Simulation summary

compound & space group & system & lab value & theory & remark & result \\
\hline
NbP & #194 & - & - & r²SCAN & - & electronic DOS in a window of about ±0.2 eV centered on the Fermi energy 0.405 states/eV per atom \\
bcc Mo & - & - & - & revPBE & - & electronic DOS in a window of about ±0.2 eV centered on the Fermi energy 0.640 states/eV per atom; average electron speed at the Fermi level 7.614 10⁵ m/s \\
ZnSiSb2 & #156 & +3.6% uniaxial strain parallel to [0001] & - & SCAN & - & electronic DOS in a window of about ±0.2 eV centered on the Fermi energy 0.294 states/eV per atom \\
Ga2NAs & #156 & biaxially strained by -2.4% in the (0001) plane & - & r²SCAN & - & electronic DOS in a window of about ±0.2 eV centered on the Fermi energy 0.130 states/eV per atom \\
CoNiAl2 & #63 & biaxially strained by +1% in the (001) plane & - & GGA-PBE & - & electronic DOS in a window of about ±0.2 eV centered on the Fermi energy 0.667 states/eV per atom; spin polarisation of the electronic states near the Fermi level -14.25 %; maximum site-projected spin moment 0.371 μB; strain energy 2.290 meV/atom; average in-plane stress (tensile positive) 3.176 GPa \\
LaTi2SbO6 & #8 & - & - & GGA-PBEsol & - & electronic DOS in a window of about ±0.2 eV centered on the Fermi energy 0.127 states/eV per atom \\
InAlSe2Te & #8 & -0.75% uniaxial strain parallel to [100] & - & PBE+D3(BJ) & - & electronic DOS in a window of about ±0.2 eV centered on the Fermi energy 0.149 states/eV per atom; strain energy 0.276 meV/atom; uniaxial stress (tension positive) -0.419 GPa \\
PdNiGe2 & #11 & -2.25% [010] uniaxial strain, lateral dimensions fixed & - & LAK & - & electronic DOS in a window of about ±0.2 eV centered on the Fermi energy 0.319 states/eV per atom \\
face-centered cubic Al & - & - & plasma energy = 14.8 eV, product of resistivity and mean free path = 7.6 10⁻¹⁶ Ω m² (single crystal, by Fuchs' model, residual resistivity against thickness) & LAK & - & electronic DOS in a window of about ±0.2 eV centered on the Fermi energy 0.336 states/eV per atom; average electron speed at the Fermi level 15.63 10⁵ m/s; directionally averaged bare plasma frequency 12.36 eV; orientation-averaged ρλ product 5.424 10⁻¹⁶ Ω m² \\
ordered Zr0.4Ti0.6N & #166 & - & - & BLYP & - & electronic DOS in a window of about ±0.2 eV centered on the Fermi energy 0.401 states/eV per atom \\
CoPdGe2 & Pmn21 & -1.5% uniaxial strain along [100] & - & GGA-PBE & - & electronic DOS in a window of about ±0.2 eV centered on the Fermi energy 0.378 states/eV per atom \\
WNbCSi & #160 & biaxially strained by +1.2% in the (0001) plane & - & GGA-PBEsol & - & electronic DOS in a window of about ±0.2 eV centered on the Fermi energy 0.771 states/eV per atom; average electron speed at the Fermi level 3.935 10⁵ m/s; strain energy 2.250 meV/atom; average in-plane stress (tensile positive) 2.271 GPa \\
Ga2SeTe2 & #160 & lattice fixed to that of Sb2SeTe2 & - & SCAN & - & electronic DOS in a window of about ±0.2 eV centered on the Fermi energy 0.509 states/eV per atom \\
ReSTe & #187 & - & - & GGA-PBE & - & electronic DOS in a window of about ±0.2 eV centered on the Fermi energy 0.874 states/eV per atom \\
Pt5CoSi2Ge & #38 & - & - & revPBE & - & electronic DOS in a window of about ±0.2 eV centered on the Fermi energy 0.507 states/eV per atom; spin polarisation of the electronic states near the Fermi level -24.79 % \\
NiHI & #194 & -1.5% uniaxial strain parallel to [0001] & - & LDA & doubtful & electronic DOS in a window of about ±0.2 eV centered on the Fermi energy 0.492 states/eV per atom \\